VNb2ZrN4 (space group P2/m, #10), (010)-layered antiferromagnetic order; HSE06 hybrid DFT; calculated energy gap: 0.0 eV
SrBi2S6 (space group P-31m); MN12-SX; calculated energy gap: 0.7 eV
FeCs3S4 (space group I4/mmm, #139); HSE06 hybrid DFT (remark: not the ground state; doubtful: two programs disagree under PBEsol); calculated energy gap: 0.7 eV
AuKS2O8 (space group P-1, #2); DFT-LDA; calculated energy gap: 1.7 eV
MoHfBa2O6 (space group Fm-3m, #225); r²SCAN+rVV10; calculated energy gap: 0.0 eV
Cd5ZnS2Te4 (space group Cm), +3% biaxial strain in the (001) plane, other dimensions held; HSE06 hybrid DFT; calculated energy gap: 1.2 eV
AlLa4SiNO8 (space group P21/c, #14); r²SCANh; calculated energy gap: 4.9 eV
Zn2AsN3 (space group Cmc21, #36); TASK; calculated energy gap: 2.6 eV
bismuth disulfide (space group C2/m, #12); DFT-LDA; calculated energy gap: 0.9 eV [lab value: band gap = 1.1 eV (monoclinic high-pressure phase, powder, UV-Vis-NIR spectroscopy)]
perfluoromethane (space group Cmc21, #36), under an applied pressure of 2 GPa; HSE06+D3; calculated energy gap: 12.2 eV
In4Pt3Pd (space group Im-3m, #229), +0.75% strain applied along the [110] axis; r2SCAN meta-GGA; calculated energy gap: 0.0 eV
ZrSe2O6 (space group P-3m1, #164), +1.5% equibiaxial strain in (0001); DSH; calculated energy gap: 6.6 eV